How well do first-principles methods describe C8H6N2O2 (P-1)?

Volume: expt.: 10.51 Å³/atom (293 K, diffraction) | calculated: r2SCAN+rVV10 9.61 Å³/atom